DFT results

Calculations on the (10-11) facet of RuPt intermetallic (space group R-3m) (4.7 Å film) with HSE06 yield an electronic DOS in a window of about ±0.2 eV centered on the Fermi energy of 0.794 states/eV per atom.
With r2SCAN+rVV10, we obtain for a neutral O interstitial in Pb2SnS2Se (space group Pm) (24-atom cell, from the pure elements) an E_f of -1.01 eV.
Calculations on the point defect Si_N (site 1 of 4) in ordered Hf0.5Ti2.5N2O3 (space group Cm) (1 in 12) with HSE06 (remark: doubtful: it includes the strain energy of another functional's geometry) yield a substitution energy E_sub of 6.11 eV.
Calculations on a neutral Al vacancy (next to 4 Al, 6 Co and 4 Cu) in Co3CuAl2 (space group P4mm) (24-atom cell, from the pure elements) with HSE06 (remark: doubtful: it includes the strain energy of another functional's geometry) yield an E_f of 0.56 eV.
With TM, we obtain for CuF6Si (space group P-1) a maximum local spin moment of 0.804 Bohr magnetons.
With r2SCAN, we obtain for the point defect Fe_Cu in CuInCrS4 (copper indium chromium sulfide) (space group Imma) (1 in 4) a cell parameter a of 7.144 Å, a lattice constant b of 7.289 Å, a unit cell dimension c of 10.30 Å, a mean dopant-site bond length (CN = 4) of 2.286 Å and a volumetric strain based on volume per atom of 0.933 %.
Calculations on ordered La2TiN2Te0.5S1.5 (space group Amm2) with PBEsol yield an enthalpy of mixing ΔH_mix from the I4/mmm end members La2TiN2S2 and La2TiN2Te2 of 35.77 meV per atom.
Calculations on Nb substituting for Ta in Ta3Cu (space group Pm-3n) (1 in 24) with r2SCAN+SOC (remark: doubtful: it includes the strain energy of another functional's geometry) yield a substitution energy E_sub of -0.09 eV.
With MACE-MPA-0 (machine-learned potential), we obtain for the point defect Hg_Ga in Ag2BGaSe4 (space group I-4) (1 in 4) a substitution energy E_sub of 1.17 eV.
Calculations on Pd substituting for Rh (next to 1 Au and 6 La) in La6Rh2CoAu (space group R3) (1 in 8) with r2SCAN yield a substitution energy E_sub of 0.10 eV.
With r2SCAN+rVV10, we obtain for WMoTe4 (space group Cmm2) (remark: doubtful) a directionally averaged hole effective mass (harmonic mean) of 1.460 m_0.
Calculations on RuNbO4 (space group P-421m) with SevenNet-0 (machine-learned potential) yield an E_form of -1.84 eV per atom.
Calculations on Mg substituting for Sb (site 1 of 2) in hexagonal GeSb4Te7 (space group P-3m1) (1 in 16) with r2SCAN+rVV10 yield a substitution energy E_sub of -1.55 eV.
With HSE06, we obtain for the neutral point defect Va_Sn in PSnTe2Y4 (space group P2/m) (32-atom cell) an electronic DOS in a window of about ±0.4 eV centered on the Fermi energy of 0.333 states/eV per atom.
With HSEsol, we obtain for the (10-10) facet of CaCu2Ge (calcium copper germanide) (space group P63/mmc) (3.6 Å film) (remark: doubtful) an electronic DOS in a window of about ±0.2 eV centered on the Fermi energy of 0.247 states/eV per atom.
Calculations on a neutral Ni-on-Cu antisite (14-fold site) in YNi4Cu8 (space group C2/m) (26-atom cell, from the pure elements) with r2SCAN yield an E_f of 0.04 eV.
When MnGa4 (Im-3m) is measured, the ordered moment is 0.8 μB (for Mn, at 1.5 K, by neutron powder diffraction, on a polycrystal). Calculations on MnGa4 intermetallic (space group R-3m) with HSE06 yield an electronic DOS in a window of about ±0.4 eV centered on the Fermi energy of 0.200 states/eV per atom and a maximum local spin moment of 2.625 Bohr magnetons.
With r2SCAN, we obtain for the (0 1 0) facet of Br2Cl4Cs2Hf (space group C2/m) (14.7 Å film) an E_vac − E_CBM of 2.90 eV.
Calculations on Ru5Pt7 intermetallic (space group Cm) with r2SCAN+SOC yield an electronic DOS in a window of about ±0.4 eV centered on the Fermi energy of 0.991 states/eV per atom.
Calculations on Cr2CoC (space group Pnma) with MACE-MPA-0 (machine-learned potential) yield a V/N of 9.3 A^3/atom.
Calculations on the point defect O_B in BC3Hf4 (space group Pm-3m) (1 in 4) with r2SCAN yield a cell parameter a of 4.659 Å, a mean dopant-site bond length (CN = 6) of 2.335 Å and a volumetric strain based on volume per atom of -1.015 %.
With LDA, we obtain for a (001) film of ZrTaSi (about 7 Å thick (on the ordered crystal's own axes), with Nb for the outermost Zr) a theoretical VBM–CBM gap of 0.00 eV.
Calculations on a neutral Ge vacancy in LaTiGe3 (space group P63/mmc) (30-atom cell, from the pure elements) with SevenNet-0 (machine-learned potential) yield an E_f of 1.07 eV.
With PBEsol, we obtain for the (10-10) facet of CaScSe2 (calcium scandium selenide) (space group R-3m) (6.8 Å film) an electronic DOS in a window of about ±0.2 eV centered on the Fermi energy of 0.809 states/eV per atom.